Computed values

crystal, space group, case, measured, theory, remark, result
intermetallic Y2Ru2Zn, Immm, "+3.6% shear, axes [010] and [100]", -, PET-MAD-S 1.6 (machine-learned potential), -, strain-induced change in total energy 3.571 meV per atom; tangential stress 1.605 GPa
CsScSeTe, R3m, -, -, MACE-MPA-0 (machine-learned potential), -, Hill-averaged shear modulus GH 20.96 GPa; VRH-averaged elastic modulus E 51.86 GPa; C11 60.55 GPa; C12 17.70 GPa; C13 18.12 GPa; C33 67.47 GPa
intermetallic PdNiAuIn, Pmmm, "(001) biaxial strain, ε = -3%", -, r²SCAN, -, V/N 15.1 Å³/atom
scandium niobium boride (Sc2NbB6), P6/mmm, -, -, GGA-PBEsol, -, V/N 9.4 Å³/atom
BiGaO3, R3c, -, -, DD-RSH-CAM, -, theoretical Eg 4.92 eV
KMgAsCl6, P312, -, -, HSE, -, theoretical Eg (direct) 4.512 eV
cesium rubidium silver fluoride (Cs2RbAgF4), Immm, -, -, r²SCAN, -, avg. distance from Rb to its 6 NNs 3.027 angstrom
intermetallic Sc6NiRu2Ir3, C2/m, uniaxial [010] strain of +3%, -, r²SCAN, -, V/N 16.5 Å³/atom
zincblende CdSe, F-43m, "(110) biaxial strain, ε = -3%", "unstrained CdSe (zincblende, F-43m): band gap 1.7 eV (300 K)", LDA, -, theoretical Eg 0.22 eV
MgCdZnMoO6, R3, -, -, GGA-PBEsol, -, hole conductivity effective mass (directional harmonic mean) 2.083 m0; Hill-averaged shear modulus GH 62.89 GPa; VRH-averaged elastic modulus E 163.2 GPa; C11 250.9 GPa; C12 108.7 GPa
intermetallic DyTi2Co2, I4/mmm, -, -, SevenNet-0 (machine-learned potential), doubtful: it relaxed to a cell whose proportions differ from the given one's by over 8%, frequency of the lowest Γ-point optical mode (negative values denote imaginary frequencies) 95.06 1/cm
β-Sn, I41/amd, -1.2% uniaxial strain along [100], "unstrained Sn (I41/amd): band gap 0 eV (a metal, no gap)", HSE, -, theoretical Eg 0.00 eV
intermetallic NiGaAl, F-43m, -, -, r²SCAN, -, ρ_calc 5.809 g/cm3; nearest-neighbor distance averaged over all atoms 2.434 angstrom; lattice parameter along the a axis 5.622 angstrom; Ni-site bond length averaged over the 8 nearest neighbours 2.434 angstrom
beryllium mercury zinc sulfide (Be3Hg2ZnS6), P3m1, "(0001) biaxial strain, ε = -1.2%", -, PET-OMat-S (machine-learned potential), -, V/N 18.8 Å³/atom
ZnSnF6, P312, -, -, PET-MAD-S 1.6 (machine-learned potential), -, frequency of the lowest Γ-point optical mode (negative values denote imaginary frequencies) 121.7 1/cm
Mg2CdZnS4, Cm, -, -, r²SCAN, -, theoretical Eg (direct) 2.854 eV
cerium zirconium palladium antimonide (CeZrPd2Sb2), P-3m1, -, -, MACE-MPA-0 (machine-learned potential), not the ground state, V/N 22.0 Å³/atom
TaRh3, P63/mmc, -, TaRh3 (Pm-3m): volume 14.38 Å³/atom (diffraction), LDA, -, V/N 14.0 Å³/atom
TeSe2, C2, "-2.25% biaxial strain in the (010) plane, other dimensions held", -, LDA, doubtful: it relaxed to a cell whose proportions differ from the given one's by over 8%, theoretical Eg 0.00 eV
LuSc3N2O3, Cm, -, -, SevenNet-l3i5 (machine-learned potential), -, Hill-averaged shear modulus GH 64.46 GPa; VRH-averaged elastic modulus E 165.4 GPa; frequency of the highest optical mode at Γ in the computed cell 730.0 1/cm; excess enthalpy over a mechanical mixture of C2/m Lu4N2O3 and C2/m Sc4N2O3 8.015 meV per atom; polycrystalline Poisson's ratio ν (Hill average) 0.283; polycrystalline longitudinal sound velocity 6.253 km/s
lithium magnesium hydride (LiMgH3), R3c, "+1.5% shear, axes [11-20] and [1-100]", -, PET-MAD-S 1.6+D3(BJ) (machine-learned potential), -, strain-induced change in total energy 0.233 meV per atom; tangential stress 0.536 GPa
Cu2CdGeSeSTe2, Cm, -, -, r²SCAN, -, ρ_calc 5.662 g/cm3; nearest-neighbor distance averaged over all atoms 2.419 angstrom; lattice parameter along the a axis 8.340 angstrom; unit-cell parameter b 8.396 angstrom; unit-cell edge length c 7.023 angstrom; lattice angle β of the conventional cell 126.0 deg
intermetallic Ag2Cu, P6_3/mmc, -, -, PET-OMAD-S (machine-learned potential), -, V/N 15.0 Å³/atom
palladium zinc arsenide (PdZnAs), F-43m, -, -, HSEsol, -, V/N 16.9 Å³/atom
Ga2AlBP4, P3m1, -, -, OFR2, -, V/N 18.1 Å³/atom
strontium copper zinc nitride (Sr2CuZnN), P4/mmm, -, -, rev-vdW-DF2, -, E_form -0.33 eV/atom
intermetallic Ca2AgZn3, R-3m, -, -, r²SCAN-L, -, density of states within about 0.2 eV of the Fermi energy 0.506 states/eV per atom
MoFe3Si2, P4/mmm, -0.8% uniaxial strain along [001], -, MACE-MPA-0 (machine-learned potential), -, strain-induced change in total energy 0.585 meV per atom; stress along the uniaxial loading direction (positive for tension) -2.129 GPa
intermetallic Ni3RhZr8, P422, -, -, r²SCAN, -, ρ_calc 7.485 g/cm3; nearest-neighbor distance averaged over all atoms 2.716 angstrom; lattice parameter along the a axis 6.481 angstrom; unit-cell edge length c 5.328 angstrom; avg. distance from Rh to its 10 NNs 2.764 angstrom; avg. distance from Ni to its 10 NNs 2.739 angstrom
barium vanadium fluoride (BaVF6), R-3m, -, -, r²SCAN-L, -, E_form -3.48 eV/atom
sodium strontium lead bromide (Na2SrPbBr6), R3, -, -, TPSSh, -, V/N 34.7 Å³/atom
Ge3S5Se, Cm, -, -, HSE06+D3(BJ), -, theoretical Eg 0.95 eV